Computed values

We ran r2SCAN+rVV10 on TlGdI4 [P-1] and found that its net moment is 1.17 μB/atom.
We ran r2SCAN on Na2Li2PaS4 [C2/m] and found that its electron mass (along b) is 2.2 m_e, its electron mass (at 13° from a) is 29 m_e and its electron mass (at 13° from the normal to the ab plane) is 49 m_e.
We ran r2SCAN on CaCrO4 (calcium chromate) [Cmcm] and found that its field gradient Vzz (Ca) is -2.07 ×10²¹ V/m², its field gradient's asymmetry (Ca) is 0.89, its quadrupole coupling size (Ca) is 2.04 MHz, its highest NQR line (Ca) is 0.400 MHz, its field gradient Vzz (Cr) is 0.61 ×10²¹ V/m² and its field gradient's asymmetry (Cr) is 0.68. Experimentally, CaCrO4 (I41/amd) has a quadrupole coupling of 0.96 MHz (for Ca, for ⁴³Ca, by solid-state nuclear magnetic resonance, on a powder).
When CaScOsO6 [P-31c] is calculated with HSE06, the theoretical band gap is 0.92 eV.